First-principles data

Q: What does r2SCAN meta-GGA give for hexagonal lanthanum tin arsenide (La₁₀Sn₃As₃) [P6̄2m, #189]?
A: The shear modulus is 27.9 GPa, the Young's modulus is 71.6 GPa, the Poisson ratio is 0.28, the density is 6.45 g/cm³, the hydrostatic bulk modulus is 54.7 GPa and the universal anisotropy index is 0.06.

Q: What does r²SCAN+rVV10 give for C10H6Br4Cl2HgN2 [P-4b2]?
A: The shear modulus is 6.6 GPa, the Young's modulus is 17.5 GPa, the Poisson ratio is 0.32, the density is 3.28 g/cm³, the hydrostatic bulk modulus is 16.3 GPa and the universal anisotropy index is 0.91.

Task: estimate the r2SCAN meta-GGA result for tetragonal La₂RhPt₃Ga₄ intermetallic [P4̄m2, #115].
Answer: shear modulus 33.5 GPa, Young's modulus 92.4 GPa, Poisson ratio 0.38, density 10.7 g/cm³, hydrostatic bulk modulus 130 GPa and universal anisotropy index 0.27

Q: What does r2SCAN meta-GGA give for orthorhombic BaSr₁₄Mg intermetallic [Amm2, #38]?
A: The shear modulus is 5.5 GPa, the Young's modulus is 14.4 GPa, the Poisson ratio is 0.30, the density is 2.64 g/cm³, the hydrostatic bulk modulus is 11.9 GPa and the universal anisotropy index is 0.81.

Q: What does r2SCAN meta-GGA give for cubic Mg₃Si₆As₈ [P4₃32, #212]?
A: The shear modulus is 29.6 GPa, the Young's modulus is 74.4 GPa, the Poisson ratio is 0.25, the density is 3.53 g/cm³, the hydrostatic bulk modulus is 50.5 GPa and the universal anisotropy index is 0.30.

Q: What does r2SCAN meta-GGA give for Rh2O3(III)-type In₂O₃?
A: The shear modulus is 71.8 GPa, the Young's modulus is 190 GPa, the Poisson ratio is 0.32, the density is 7.36 g/cm³, the hydrostatic bulk modulus is 176 GPa and the universal anisotropy index is 0.08.
In the lab, it shows a bulk modulus of 189 GPa (powder, synchrotron XRD in a diamond anvil cell). In the lab, In2O3 (D5_3, Ia-3) shows a density of 7.179 g/cm³. In the lab, In2O3 (phase not stated) shows a Young's modulus of 160.03 GPa (film, 298 K, crystallised by plasma bombardment at -800 V bias, on glass, 30 nm indentation depth, nanoindentation).

Q: What does r2SCAN meta-GGA give for cubic ScNiCuZn intermetallic [F4̄3m, #216]?
A: The shear modulus is 43.0 GPa, the Young's modulus is 116 GPa, the Poisson ratio is 0.34, the density is 6.95 g/cm³, the hydrostatic bulk modulus is 124 GPa and the universal anisotropy index is 1.1.

Task: estimate the r2SCAN meta-GGA result for triclinic WO₃ [P1̄, #2].
Answer: shear modulus 43.2 GPa, Young's modulus 96.6 GPa, Poisson ratio 0.12, density 7.19 g/cm³, hydrostatic bulk modulus 32.7 GPa and universal anisotropy index 1.9
In the lab, it shows a density of 7.27 g/cm³ (triclinic, calculated from X-ray cell, X-ray powder diffraction). In the lab, WO3 (P21/c) shows a bulk modulus of 27 GPa.

Task: estimate the r2SCAN meta-GGA result for orthorhombic rhodium aluminum silicide (Rh₅Al₂Si) [Pbam, #55].
Answer: shear modulus 111 GPa, Young's modulus 288 GPa, Poisson ratio 0.29, density 9.34 g/cm³, hydrostatic bulk modulus 232 GPa and universal anisotropy index 0.07

Q: What does r²SCAN+U give for monoclinic zinc chromium oxide (Zn₂Cr₂O₇) [C2/c, #15]?
A: The shear modulus is 30.0 GPa, the Young's modulus is 76.4 GPa, the Poisson ratio is 0.27, the density is 4.14 g/cm³, the hydrostatic bulk modulus is 37.9 GPa and the universal anisotropy index is 2.6.

Task: estimate the r²SCAN+rVV10 result for C13H15N3O2 [P-1].
Answer: shear modulus 6.5 GPa, Young's modulus 17.1 GPa, Poisson ratio 0.31, density 1.44 g/cm³, hydrostatic bulk modulus 13.2 GPa and universal anisotropy index 5.5

Q: What does r2SCAN meta-GGA give for monoclinic Y₆SbP₃S₂ [C2/m, #12]?
A: The shear modulus is 57.5 GPa, the Young's modulus is 141 GPa, the Poisson ratio is 0.22, the density is 4.78 g/cm³, the hydrostatic bulk modulus is 85.3 GPa and the universal anisotropy index is 0.55.

Task: estimate the r2SCAN meta-GGA result for tetragonal zirconium tantalum carbide (ZrTaC₂) [P4/mmm, #123].
Answer: shear modulus 209 GPa, Young's modulus 504 GPa, Poisson ratio 0.20, density 10.3 g/cm³, hydrostatic bulk modulus 283 GPa and universal anisotropy index 0.07

Q: What does r2SCAN meta-GGA give for triclinic strontium zirconium nitride (Sr₄ZrN₄) [P1̄, #2]?
A: The shear modulus is 30.4 GPa, the Young's modulus is 80.2 GPa, the Poisson ratio is 0.32, the density is 4.65 g/cm³, the hydrostatic bulk modulus is 70.1 GPa and the universal anisotropy index is 1.5.

Task: estimate the r²SCAN+U result for monoclinic Co₂(PO₄)Cl [C2/c, #15].
Answer: shear modulus 39.8 GPa, Young's modulus 106 GPa, Poisson ratio 0.33, density 3.94 g/cm³, hydrostatic bulk modulus 99.4 GPa and universal anisotropy index 0.23
Experiment gives Co2(PO4)Cl (C2/c) a density of 3.92 g/cm³ (single crystal).

Q: What does r²SCAN+U give for monoclinic barium lanthanum cobalt oxide (BaLaCoO₄) [Cm, #8]?
A: The shear modulus is 58.7 GPa, the Young's modulus is 153 GPa, the Poisson ratio is 0.30, the density is 6.74 g/cm³, the hydrostatic bulk modulus is 130 GPa and the universal anisotropy index is 0.28.